Calculated properties

Calculations on Ta3O6N (Cc, #9) with r2SCAN, of the electrons alone, at long wavelengths yield a refractive index of 2.440 and a birefringence of 0.179.
With r2SCAN, of the electrons alone, at long wavelengths, we obtain for Ca3In2N4 (C2/c, #15) a refractive index of 2.543 and a birefringence of 0.123.
Measurements on KIO3 (P1) find a refractive index of 1.8343 (at 589 nm, greatest principal value). Calculations on potassium iodate (KIO3) (Pna21, #33) with r2SCAN, of the electrons alone, at long wavelengths yield a refractive index of 1.782 and a birefringence of 0.063.
As measured, NaSbO3 (R-3) has a refractive index of 1.75 (powder, commercial grade, about 95% pure) and a size of the birefringence of 0.21 (at 589 nm, optically negative, rotary compensator). With r2SCAN, of the electrons alone, at long wavelengths, we obtain for sodium metaantimonate (NaSbO3) (Fd-3m, #227) a refractive index of 1.786 and a birefringence of 0.000.
Calculations on NaAgBr2 (P4/mmm, #123) with r2SCAN, of the electrons alone yield a refractive index of 1.988 and a birefringence of 0.003.
Calculations on Y2Si2O(P2O7)3 (R-3c, #167) with r2SCAN, of the electrons alone, at long wavelengths yield a refractive index of 1.545 and a birefringence of 0.012.
With r2SCAN, of the electrons alone, we obtain for KVMoO6 (Cm, #8) a refractive index of 1.943 and a birefringence of 0.324.
With r2SCAN, of the electrons alone, at long wavelengths, we obtain for AlBr2O4(ClO2) (P1) a refractive index of 1.663 and a birefringence of 0.340.
Calculations on monoclinic aluminum orthoniobate with PBEsol, of the electrons alone yield a refractive index of 2.048 and a birefringence of 0.142.
Calculations on ScGaO3 (R3c) with r2SCAN, of the electrons alone, at long wavelengths yield a refractive index of 2.067 and a birefringence of 0.049.
Calculations on Li2BaSrF6 (Fm-3m) with r2SCAN, of the electrons alone, at long wavelengths yield a refractive index of 1.556 and a birefringence of 0.000.
Calculations on CsScF4 (P4/mmm, #123) with r2SCAN, of the electrons alone, at long wavelengths yield a refractive index of 1.495 and a birefringence of 0.011.
With r2SCAN, of the electrons alone, at long wavelengths, we obtain for Lu3Ge2F17 (P-1, #2) a refractive index of 1.477 and a birefringence of 0.007.
Calculations on Ra3Ga3NbSi2O14 (P1, #1) with r2SCAN, of the electrons alone, at long wavelengths yield a refractive index of 1.848 and a birefringence of 0.052.
With r2SCAN, of the electrons alone, at long wavelengths, we obtain for TbScTa2O8 (P2, #3) a refractive index of 2.120 and a birefringence of 0.099.
With r2SCAN, of the electrons alone, at long wavelengths, we obtain for scandium sesquiselenide (Sc2Se3) (R-3m, #166) a refractive index of 2.719 and a birefringence of 0.622.